When a corundum-type Ga2O3(0001) slab (9.0 Å thick) is calculated with HSE06@PBE, the ionization energy is 8.24 eV. We ran DFT (r2SCAN) on an ordered ZnSe0.5Te0.5(11-20) slab [#160] (6.2 Å thick) and found that its ionization energy is 5.67 eV. We ran PBE+D3(BJ) on a 2D sheet of skippenite (Bi2Se2Te) (number of layers: 1) and found that its ionization energy is 5.90 eV. When a sheet of SnGe3S5Se3 is calculated with hybrid DFT (HSE06) (remark: doubtful), the ionization energy is 6.24 eV. When a rock salt MgO(001) slab (12.6 Å thick) is calculated with HSE03, the ionization energy is 6.19 eV. Experimentally, MgO (Fm-3m) has an ionisation energy of 6.7 eV (MIES). We ran DFT-PBE on a Cu3Ag2Cl4Br(11-20) slab [#160] (5.9 Å thick) and found that its ionization energy is 5.52 eV. When a ZnCdBe2Te3Se(010) slab [#8] (4.1 Å thick) is calculated with HSE06@PBE, the ionization energy is 6.07 eV. When the (110) surface of zinc-blende SiGe [F-43m] (3.9 Å film, hydrogen-capped) is calculated with DFT-PBEsol, the ionization energy is 4.96 eV. When the (010) surface of Cd3SSe2 [Imm2] (6.4 Å film) is calculated with DFT-PBE, the ionization energy is 5.81 eV. We ran PW91 on a PtHfSi(110) slab [#216] (4.3 Å thick) and found that its ionization energy is 3.77 eV. When a wurtzite ZnS(11-20) slab (3.8 Å thick) is calculated with PBE+D3, the ionization energy is 6.34 eV. Measurements on ZnS (phase not stated) find an ionisation energy of 7.5 eV. When a GeSi5(010) slab [#44] (H-terminated 5.8 Å slab) is calculated with HSE06@PBE, the ionization energy is 5.08 eV. When a 2D sheet of BiSbSe2Te is calculated with PBE0@PBE, the ionization energy is 6.26 eV. When an YBe2N2Br(11-20) slab [#187] (6.3 Å thick) is calculated with DFT (r2SCAN) (remark: doubtful: the cells may differ in a second way, such as a distortion that only some of them made, so their differences needn't come from the stated change), the ionization energy is 3.76 eV. We ran PBE+D3 on a 2D sheet of Bi2Te2Se [#160] (number of layers: 1) (remark: doubtful) and found that its ionization energy is 5.83 eV. When a neutral Mg vacancy in a sheet of MgCdCl4 (24-atom cell) is calculated with HSE03, the ionization energy is 8.62 eV. We ran DFT-PBEsol on a 2D sheet of SnSSe and found that its ionization energy is 6.23 eV. When the (110) surface of RbNaF2 [P4/mmm] (5.3 Å film) is calculated with DFT (r2SCAN), the ionization energy is 5.71 eV. When a chalcopyrite InCuSe2(110) slab (6.2 Å thick) is calculated with DFT-PBE, the ionization energy is 5.16 eV. Measurements on InCuSe2 (I-42d) find an ionisation energy of 5.65 eV (single crystal, (011) face, photoelectron spectroscopy). When the (010) surface of Ge2STe [Cm] (6.0 Å film) is calculated with DFT (r2SCAN), the ionization energy is 5.16 eV. When a 2D sheet of 2H-SnS2 (number of layers: 1) is calculated with PBE+D3(BJ), the ionization energy is 6.74 eV. Experiment gives SnS2 (P-3m1) an ionisation energy of 6.44 eV (single crystal, 300 K, slight surface contamination, possible band bending, XPS). We ran DFT (LDA) on an ordered Mg2Si0.5Ge0.5(101) slab [#123] (14.5 Å thick) and found that its ionization energy is 3.45 eV. We ran DFT-PBE on an Al4GaP3As2(100) slab [#44] (4.0 Å thick) and found that its ionization energy is 5.78 eV. When a 2D sheet of BN [#187] (number of layers: 1) is calculated with DFT (LDA), the ionization energy is 6.15 eV.